* Cu₈GeSi₃O₁₆ in C222, #21: r2SCAN+U bulk elastic modulus 118 GPa
* Cd₃BeCr₈S₁₆ in P6₃mc, #186: r2SCAN bulk elastic modulus 89 GPa
* Hf₃Fe₆H₈ in I4₁/a, #88: PBEsol bulk elastic modulus 155 GPa
* ScNb₃B₈ in P6/mmm, #191: r2SCAN bulk elastic modulus 273 GPa
* ZnAl₂S₄ in Fd-3m, #227: r2SCAN bulk elastic modulus 95 GPa
* Ca₂MgCdAs₂Cl₂ in P3m1, #156: r2SCAN bulk elastic modulus 21 GPa
* PbMg₂O₄ in Fd-3m, #227: r2SCAN bulk elastic modulus 142 GPa
* RuO₂ in P4₂/mnm, #136: r2SCAN bulk elastic modulus 264 GPa; vs expt.: bulk modulus 270 GPa (single crystal, high-pressure single-crystal X-ray diffraction)
* CuHfMoS4 in Imma: r2SCAN bulk elastic modulus 93 GPa
* AuAl in I4₁/amd, #141: r2SCAN bulk elastic modulus 123 GPa
* Th₃TlC in Pm-3m, #221: r2SCAN bulk elastic modulus 89 GPa
* ZrTcZn₄ in F-43m, #216: r2SCAN bulk elastic modulus 154 GPa
* Sc₂ReOs₄IrB₂ in P4/mbm, #127: r2SCAN bulk elastic modulus 296 GPa
* ZrSiO₄ in P2/c, #13: r2SCAN bulk elastic modulus 237 GPa; vs expt.: ZrSiO4 (zircon, I41/amd): bulk modulus 227 GPa
* BaNi₄O₈ in R-3m, #166: r2SCAN+U bulk elastic modulus 98 GPa
* Cu₂OF₂ in C2/c, #15: r2SCAN+rVV10 bulk elastic modulus 120 GPa